Simulation summary

| Crystal | Symmetry | System | Method | Remark | Volume [Å³ per atom] | observed |
|---|---|---|---|---|---|---|
| BaCa | P4/mmm | - | MACE-MPA-0 (machine-learned potential) | - | 51.4 | - |
| BaAl2Ge2O8 | P-3, trigonal | - | rigid-ion Morse (force field) | - | 15.4 | BaAl2Ge2O8 (C2/c): volume 15.11 Å³/atom (diffraction) |
| NaLi2YP2 | P-3m1, trigonal | - | vdW-DF-C09 | - | 17.4 | - |
| CuAgHgGeS4 | I-4, tetragonal | - | HSE06 | - | 21.7 | - |
| InAlN2 | Pmc21, orthorhombic | -2.4% (010) biaxial strain | r²SCAN-L | - | 12.4 | - |
| Li2Al2SeTe3 | C2, monoclinic | - | PBEsol | - | 27.7 | - |
| Ba2CuO2F | R-3m, rhombohedral | - | PBEsol | - | 21.0 | - |
| Ga2AlBN4 | P-42m | -0.75% biaxial strain in the (001) plane | MS2 | - | 9.7 | - |
| Ba2H3Cl | P-3m1 | - | PBEsol | - | 19.6 | - |
| MoVS4 | P-6m2 | - | rVV10 | - | 18.2 | - |
| FrNa3I4 | Cmmm, orthorhombic | - | r²SCAN | - | 41.2 | - |
| MgZn4S3Te2 | Imm2, orthorhombic | uniaxially strained by -2% along [100] | PET-OMat-S (machine-learned potential) | - | 24.2 | - |
| hexagonal close-packed ruthenium | - | - | MACE-MPA-0 (machine-learned potential) | - | 13.9 | volume 13.55 Å³/atom (diffraction) |
| VAlC2 | P3m1, trigonal | - | PET-OMat-S (machine-learned potential) | - | 11.0 | - |
| Ca2CuZn6 | P-3m1 | - | optB88-vdW | - | 18.0 | - |
| Sr3Al2As3P | C2, monoclinic | uniaxially strained by +2.4% along [100] | PET-OMat-S (machine-learned potential) | - | 27.2 | - |
| ZrGeTe | P4/nmm | - | PET-OMAD-S (machine-learned potential) | - | 21.1 | volume 21.42 Å³/atom (diffraction) |
| Pd2AuZn3 | P4/mmm, tetragonal | at p = 5 GPa | r²SCAN | - | 14.1 | - |
| Y3Ru2In | P4/mmm, tetragonal | - | PBEsol | - | 21.2 | - |
| Fe2Al3 | I4/mmm, tetragonal | - | PBEsol | - | 12.1 | - |
| K3Cu3Sb2 | R-3m, rhombohedral | - | PBEsol | - | 27.1 | - |
| germanium dioxide | Pna21, orthorhombic | - | PET-OMAD-S (machine-learned potential) | - | 15.6 | GeO2 (P42/mnm): volume 9.22 Å³/atom (diffraction) |
| Ta3NbN4O4 | P1 | - | r²SCAN | - | 10.7 | - |
| Pt3Au2 | P-3m1, trigonal | +1% (11-20) biaxial strain | PBEsol | - | 15.9 | - |
| SrAu2Al2 | I4/mmm | - | WC | - | 21.3 | - |
| In2Al2SbAs3 | P-4m2, tetragonal | uniaxially strained by -1.5% along [001] | vdW-DF3-opt2 | - | 27.2 | - |
| Sr6Al4AsP7 | P1, triclinic | - | PBEsol | - | 24.5 | - |
| Co2In3 | P-3m1, trigonal | - | HSE06 | doubtful | 20.0 | - |
| Ga3AlP2N2 | Pmm2 | - | r²SCAN | - | 15.3 | - |
| Sc2Pt3Zn | P-3m1 | - | r²SCAN | - | 16.5 | - |
| Mg3Hf4Zr2 | P-1, triclinic | at p = 2 GPa | SG4 | - | 21.8 | - |
| Zr2CO | P4/mmm, tetragonal | - | HISS+SOC | - | 12.3 | - |